Simulation summary

InAg7O4 in #166
functional: DFT (PBEsol)
calculated lowest direct band-gap energy E_dir: 0.685 eV

InGaS2 in Pm
functional: PBE+D3(BJ)
calculated lowest direct band-gap energy E_dir: 1.047 eV

Cs2AgSbBr6 in Fm-3m, on the lattice of Cs2AgSbCl6
functional: vdW-DF
calculated lowest direct band-gap energy E_dir: 2.001 eV

Al3PAs2 in Imm2, on the lattice of Ga3PAs2
functional: r2SCAN meta-GGA
calculated lowest direct band-gap energy E_dir: 1.916 eV

SrSc2B2O7 in R32
functional: HSE06 hybrid DFT
calculated lowest direct band-gap energy E_dir: 6.113 eV

MgZn2O3 in #156, +0.75% biaxial strain parallel to (0001)
functional: r2SCAN meta-GGA
calculated lowest direct band-gap energy E_dir: 1.690 eV
experiment: MgZn2O3 (alloy, P63mc): band gap = 3.99 eV (film, optical transmission)

BaSrHfTiO6 in #47
functional: PBE0+D3(BJ)
calculated lowest direct band-gap energy E_dir: 4.816 eV

cubic SnTe, +1.5% biaxial strain parallel to (001)
functional: HSE06 hybrid DFT
remark: doubtful: the gap is so narrow that the bands may be crossed or inverted
calculated lowest direct band-gap energy E_dir: 0.136 eV
experiment: unstrained SnTe (NaCl type, Fm-3m): band gap = 0.3 eV

Ga6PN5 in #157
functional: DFT (PBE)
calculated lowest direct band-gap energy E_dir: 1.365 eV

ZnS in #186, keeping the ZnSe lattice
functional: DFT (PBE)
calculated lowest direct band-gap energy E_dir: 1.414 eV
experiment: unstrained ZnS (sphalerite, F-43m): band gap = 3.6 eV (at Γ)

WMoTe4 in #187, under an applied pressure of 4.5 GPa
functional: HSE06@PBE
calculated lowest direct band-gap energy E_dir: 1.395 eV

MgScS2I in #119, keeping the MgScSe2I lattice
functional: GW (G₀W₀@PBE)
calculated lowest direct band-gap energy E_dir: 3.416 eV

HfZrS4, free-standing 2D crystal, uniaxial Δa/a0 = +2.4%, with a the shortest lattice vector
functional: GLLB-SC
calculated lowest direct band-gap energy E_dir: 2.336 eV

CuAu-ordered Ga2AsP, (001)-plane biaxial strain: +3%, cell clamped out of plane
functional: GW (G₀W₀@PBE)
calculated lowest direct band-gap energy E_dir: 0.707 eV
experiment: GaP0.5As0.5 (alloy, F-43m): smallest direct gap = 2.04 eV (polycrystal, 1e+17 carriers per cm³, 300 K, electroreflectance)

MgZn3O4 in #156, +0.5% biaxial strain parallel to (0001)
functional: DFT-LDA
calculated lowest direct band-gap energy E_dir: 1.421 eV
experiment: MgZn3O4 (alloy, P63mc): band gap = 3.83 eV (film, optical absorption)

defect chalcopyrite HgGa2Se4 in #82, -3% biaxial strain parallel to (110)
functional: PBE+D3(BJ)
calculated lowest direct band-gap energy E_dir: 0.876 eV
experiment: unstrained HgGa2Se4 (thiogallate, I-4): smallest direct gap = 1.95 eV (300 K, optical)

Hf2SSe3 in #156
functional: PBE+D3(BJ)
calculated lowest direct band-gap energy E_dir: 1.216 eV
experiment: Hf2SSe3 (alloy, P-3m1): band gap = 1.35 eV (300 K, optical absorption edge)

berlinite AlPO4 in P3221, at 15 GPa
functional: RPBE
calculated lowest direct band-gap energy E_dir: 6.416 eV

HfSe2 in #14
functional: HSE06 hybrid DFT
calculated lowest direct band-gap energy E_dir: 1.560 eV
experiment: HfSe2 (1T, P-3m1): smallest direct gap = 2.02 eV (reflectivity)

Zr3GeO8 in #47
functional: HSE06@PBE
calculated lowest direct band-gap energy E_dir: 3.118 eV

α-CsSnI3, ε_[111] = -1.2%, uniaxial
functional: PBE+D3+SOC
remark: doubtful: the gap is so narrow that the bands may be crossed or inverted
calculated lowest direct band-gap energy E_dir: 0.065 eV

Tl6TeO6 in R-3, +2.25% uniaxial strain along [1-100]
functional: HSE06@PBE
calculated lowest direct band-gap energy E_dir: 2.381 eV

SnPt2S6 in #162, +2% biaxial strain parallel to (0001)
functional: GW (G₀W₀@PBE)
calculated lowest direct band-gap energy E_dir: 1.385 eV

ZrPtS4 in #10, -1% biaxial strain parallel to (100)
functional: PBE+D3(BJ)
calculated lowest direct band-gap energy E_dir: 0.771 eV